- monoclinic Pb4O2SBr2 (C2/m): r2SCAN volume 26.1 Å³ per atom
- rhombohedral FrPtF6 (francium platinum fluoride) (R-3m), ε_biax = -1% in the (0001) plane: PET-MAD-S 1.6 (machine-learned potential) (remark: doubtful: it relaxed to a cell whose proportions differ from the given one's by over 8%) volume 18.3 Å³ per atom
- tetragonal ZrCoGe2 (zirconium cobalt germanide) (P4/nmm): vdW-DF3-opt1 volume 15.7 Å³ per atom
- trigonal Mo2CrS2Se4 (P3m1), ε_biax = -3% in the (0001) plane: r2SCAN+rVV10 (remark: not the ground state; doubtful) volume 18.8 Å³ per atom
- monoclinic ZrSnS2Se2 (C2/m): rVV10 volume 24.7 Å³ per atom
- GeSi3C4 (P-4m2): mBEEF volume 10.6 Å³ per atom
- rhombohedral La-Lu compound La4Lu (R-3m), at 2 gigapascals: optB88-vdW volume 34.2 Å³ per atom
- trigonal Al3PAs2 (P3m1), at 3 gigapascals: PET-OMAD-S (machine-learned potential) volume 21.2 Å³ per atom
- In2AlGaSe4 (I-42m): HSE06 volume 25.8 Å³ per atom
- CsC2O2 (C2/m), +2.4% uniaxial strain along [010]: MACE-MPA-0 (machine-learned potential) (remark: doubtful: it relaxed to a cell whose proportions differ from the given one's by over 8%) volume 20.3 Å³ per atom
- orthorhombic FrLiCdTeSe (C2221): PET-MAD-S 1.6+D3(BJ) (machine-learned potential) volume 31.8 Å³ per atom
- monoclinic HfZrSb (hafnium zirconium antimonide) (C2/c): HSE03 volume 22.2 Å³ per atom
- monoclinic ordered Pt3Si0.5Ge1.5 (C2/m): PET-OMat-S (machine-learned potential) volume 16.2 Å³ per atom
- orthorhombic Pb2HfOS3 (Immm): LAK volume 22.9 Å³ per atom
- tetragonal GaMoO4F (P4/nmm): SevenNet-0 (machine-learned potential) volume 13.9 Å³ per atom
- Sc2ZrZn (P4mm): r2SCAN+SOC volume 21.7 Å³ per atom
- orthorhombic BaO2 (barium oxide) (Immm): PBEsol+D3(BJ) volume 17.3 Å³ per atom [expt.: BaO2 (I4/mmm): volume 16.52 Å³/atom (diffraction)]
- RbZnSb (F-43m): PBEsol volume 29.5 Å³ per atom
- BaZnAlSi2 (I-4m2): PBEsol volume 20.3 Å³ per atom
- rhombohedral Ba-Ag compound Ba2Ag (R-3m): PET-OMAD-S (machine-learned potential) volume 48.2 Å³ per atom
- tetragonal Cs2CaH4 (cesium calcium hydride) (I4/mmm): PBEsol volume 22.3 Å³ per atom
- cubic Ti-Mo-Zn compound TiMoZn4 (F-43m): revTPSS volume 13.5 Å³ per atom
- trigonal LaAgCdP2 (lanthanum silver cadmium phosphide) (P3m1): r2SCAN volume 22.5 Å³ per atom
- tetragonal Ru-Ga compound Ru3Ga (I4/mmm): MACE-MPA-0 (machine-learned potential) volume 14.0 Å³ per atom